orthorhombic Zn4Se3Te in Pmm2, no. 25, neutral Se-site vacancy (V_Se) (site 1 of 2), 32 atoms/cell
functional: HSE06+D3(BJ)
theoretical widest DOS gap near the Fermi level E_F: 2.383 eV
theoretical highest occupied to lowest unoccupied eigenvalue gap: 2.383 eV

orthorhombic ZnFr2Se2 in Ibam, no. 72
functional: HSE06
theoretical widest DOS gap near the Fermi level E_F: 2.624 eV
theoretical highest occupied to lowest unoccupied eigenvalue gap: 2.624 eV

Sc3AlO6 in C2/m, Zr substituting for Sc (5-fold site), 1 in 12
functional: HSE06
theoretical widest DOS gap near the Fermi level E_F: 3.670 eV
theoretical highest occupied to lowest unoccupied eigenvalue gap: 1.421 eV
total spin magnetic moment of the cell: 1 Bohr magnetons
max. atomic spin moment m_s: 0.372 Bohr magnetons

Sn2O3, Sb dopant on a Sn site (Sb_Sn) (6-fold site) in a sheet, 1 out of 12
functional: r2SCAN+D3(BJ)-ATM
theoretical widest DOS gap near the Fermi level E_F: 1.253 eV
theoretical highest occupied to lowest unoccupied eigenvalue gap: 0.473 eV

monoclinic Mo3WSSe7 in Pm, no. 6, neutral Se-site vacancy (V_Se) (site 7 of 7), 24 atoms/cell
functional: DD-PBE0
theoretical widest DOS gap near the Fermi level E_F: 0.690 eV
theoretical highest occupied to lowest unoccupied eigenvalue gap: 0.690 eV

tetragonal Al3In3Y2N8 in P-4, no. 81, neutral antisite In on the Al sublattice (In_Al) (site 1 of 2), 32 atoms/cell
functional: HSE06
theoretical widest DOS gap near the Fermi level E_F: 2.123 eV
theoretical highest occupied to lowest unoccupied eigenvalue gap: 2.123 eV

Ag3VS3Se in R3m, Pb substituting for Ag, 1 in 12
functional: r2SCAN
remark: doubtful
theoretical widest DOS gap near the Fermi level E_F: 0.465 eV

In5AlAs6 in R3
functional: HSE06
theoretical widest DOS gap near the Fermi level E_F: 0.847 eV
theoretical highest occupied to lowest unoccupied eigenvalue gap: 0.847 eV

tetragonal MgRbH2F in P4/mmm, no. 123
functional: r2SCAN+D3(BJ)
theoretical widest DOS gap near the Fermi level E_F: 3.348 eV
theoretical highest occupied to lowest unoccupied eigenvalue gap: 3.348 eV

monoclinic Sn2Mg2GeO8 in C2/m, no. 12
functional: HSE06
theoretical widest DOS gap near the Fermi level E_F: 4.115 eV
theoretical highest occupied to lowest unoccupied eigenvalue gap: 4.115 eV

monoclinic BiBa2SbO6 in C2/m, no. 12
functional: GAM
theoretical widest DOS gap near the Fermi level E_F: 2.057 eV
theoretical highest occupied to lowest unoccupied eigenvalue gap: 2.057 eV

HgB2SnO6 in R-3, neutral B vacancy, 40-atom cell
functional: r2SCAN
theoretical widest DOS gap near the Fermi level E_F: 0.739 eV
theoretical highest occupied to lowest unoccupied eigenvalue gap: 0.736 eV

La3InO6 in Cmc21
functional: DD-PBE0
theoretical widest DOS gap near the Fermi level E_F: 4.974 eV
theoretical highest occupied to lowest unoccupied eigenvalue gap: 4.974 eV

monoclinic AgLaBaS3 in P2_1/m, no. 11, neutral antisite S on the Ag sublattice (S_Ag), 24 atoms/cell
functional: r2SCAN
theoretical widest DOS gap near the Fermi level E_F: 1.277 eV
theoretical highest occupied to lowest unoccupied eigenvalue gap: 0.165 eV

NiAs-type MgTe in P6_3/mmc, no. 194, Y dopant on a Mg site (Y_Mg), 1 out of 18
functional: HSE06
theoretical widest DOS gap near the Fermi level E_F: 1.440 eV
theoretical highest occupied to lowest unoccupied eigenvalue gap: 0.000 eV
expt.: undoped MgTe (phase not stated): band gap 3.49 eV

triclinic AuSbS2 in P-1, no. 2
functional: HSE12s
theoretical widest DOS gap near the Fermi level E_F: 1.263 eV
theoretical highest occupied to lowest unoccupied eigenvalue gap: 1.263 eV

geikielite (TiMgO3) in R-3, no. 148, Pb dopant on a Ti site (Pb_Ti), 1 out of 8
functional: LAK
theoretical widest DOS gap near the Fermi level E_F: 3.601 eV
theoretical highest occupied to lowest unoccupied eigenvalue gap: 3.601 eV
expt.: undoped TiMgO3 (R-3): band gap 3.7 eV (298 K)

rhombohedral Te2Se in R3m, no. 160, neutral Te-site vacancy (V_Te) (6-fold site), 48 atoms/cell
functional: r2SCAN
theoretical widest DOS gap near the Fermi level E_F: 0.612 eV
theoretical highest occupied to lowest unoccupied eigenvalue gap: 0.612 eV

orthorhombic NbLa3O7 in Cmcm, no. 63, Ca dopant on a La site (Ca_La) (4-fold site), with 8.33% calcium
functional: HISS
theoretical widest DOS gap near the Fermi level E_F: 4.190 eV
theoretical highest occupied to lowest unoccupied eigenvalue gap: 0.807 eV
total spin magnetic moment of the cell: 1 Bohr magnetons
max. atomic spin moment m_s: 0.254 Bohr magnetons
expt.: undoped NbLa3O7 (phase not stated): band gap 3.9 eV (powder)

orthorhombic CdCu2GeSe4 in Pmn2_1, no. 31, As dopant on a Se site (As_Se) (site 3 of 3), 1 out of 16
functional: r2SCAN+rVV10
theoretical widest DOS gap near the Fermi level E_F: 0.262 eV
theoretical highest occupied to lowest unoccupied eigenvalue gap: 0.000 eV
expt.: undoped CdCu2GeSe4 (Pmn21): band gap 1.27 eV (powder, external quantum efficiency edge)

tetragonal perovskite HfSrO3, Te dopant on a Hf site (Te_Hf), with 12.5% tellurium
functional: HSE06
remark: doubtful: the cell's symmetry or starting geometry may have kept it from a lower structure
theoretical widest DOS gap near the Fermi level E_F: 3.324 eV
theoretical highest occupied to lowest unoccupied eigenvalue gap: 3.324 eV
expt.: undoped HfSrO3 (cubic perovskite, Pm-3m): band gap 6.1 eV

ilmenite CdSnO3 in R-3
functional: DD-RSH-CAM
theoretical widest DOS gap near the Fermi level E_F: 4.022 eV
theoretical highest occupied to lowest unoccupied eigenvalue gap: 4.022 eV
expt.: band gap 3.07 eV (ilmenite)

wolframite-type TaGaO4 in P2/c, no. 13
functional: TASK
theoretical widest DOS gap near the Fermi level E_F: 4.789 eV
theoretical highest occupied to lowest unoccupied eigenvalue gap: 4.789 eV
expt.: band gap 4.61 eV (powder, diffuse reflectance)

tetragonal CdMgSi2P4 in I-4, no. 82
functional: GW (G₀W₀@r2SCAN)
theoretical widest DOS gap near the Fermi level E_F: 2.137 eV
theoretical highest occupied to lowest unoccupied eigenvalue gap: 2.137 eV